First-principles data

compound & symmetry & case & method & remark & result & measured \\
\hline
calcium chloride & Fm-3m & - & GW (G₀W₀@PBE) & - & calculated lowest direct band-gap energy E_dir 7.845 eV & CaCl2 (Pnnm): band gap 10.5 eV (single crystal, XPS and quantum yield) \\
ScZnGaO4 & R3m & - & DFT-LDA & - & conduction-band effective mass 0.26 m₀ & - \\
Au1 Ni1 & C2/m & -3% biaxial strain in (100), no Poisson relaxation & GGA-PBEsol & - & electronic DOS in a window of about ±0.2 eV centered on the Fermi energy 1.130 states/eV per atom; spin polarisation in the vicinity of the Fermi level -53.38 %; maximum atom-resolved spin moment 0.284 μB; average in-plane stress (tensile positive) -16.46 GPa & - \\
HAlO2 & Pnma & on the lattice of HGaO2 & GGA-PBEsol & without LO-TO splitting & maximum zone-center phonon frequency (no LO-TO splitting) 2974 cm^-1 & unstrained HAlO2 (boehmite, orthorhombic, Cmc21): highest zone-centre phonon 3290 cm⁻¹ (powder, 300 K, FTIR) \\
LaTaO4 & P-4m2 & on the lattice of YTaO4 & DFT-LDA & - & calculated band gap E_g 1.65 eV & - \\
Al2 C1 S1 & P3m1 & -2.4% biaxial strain in (11-20), no Poisson relaxation & GGA-PBEsol & - & average nearest-neighbor distance 2.011 Å; shortest Al nearest-neighbour distance 1.888 Å; first-shell Al bond distance (max.) 1.992 Å & - \\
Ca1 Li4 Mg1 Si2 & R3m & (0001) in-plane biaxial strain of -1% & GGA-PBEsol & - & mean atomic volume 18.2 Å^3/atom & - \\
Cu1 Ge2 & I4/mcm & I4/mcm symmetry prior to optimization & AM05 & - & electronic DOS in a window of about ±0.2 eV centered on the Fermi energy 0.370 states/eV per atom & - \\
CoV2 & Fm-3m & - & SCAN & - & formation enthalpy 0.38 eV/atom & - \\
Fe6 Pd5 Pt1 & P4/mmm & -1.6% [100] uniaxial strain & GGA-PBE & doubtful & strain energy per atom 3.080 meV per atom & - \\
Nb2 Ni1 O8 V1 & Cm & - & PBE+U & - & total magnetic moment per atom 0.08 Bohr magnetons per atom & - \\
Cu1 Li1 N2 Pb1 & P-4m2 & - & PET-OMat-S (machine-learned potential) & - & lowest zone-centre optic mode frequency (negative when imaginary) -35.98 cm^-1 & - \\
Bi1 Sb3 Se1 Te5 & Cm & (001) in-plane biaxial strain of -2% & rev-vdW-DF2 & doubtful: it relaxed to a cell whose proportions differ from the given one's by over 8% & strain energy per atom 5.762 meV per atom; average in-plane stress (tensile positive) -1.454 GPa & - \\
Al1 Ga1 O3 & Cm & (001) in-plane biaxial strain of +1.6% & GGA-PBE & - & first-shell Ga bond distance (max.) 2.133 Å; strain perpendicular to the (001) plane -0.816 % & - \\
fcc nickel & - & - & MEAM (force field) & - & bulk modulus 186 GPa & bulk modulus 183 GPa (fcc, polycrystal) \\
Cd1 Mg1 O6 Zn4 & Cm & - & mBJ & - & calculated lowest direct band-gap energy E_dir 2.533 eV & - \\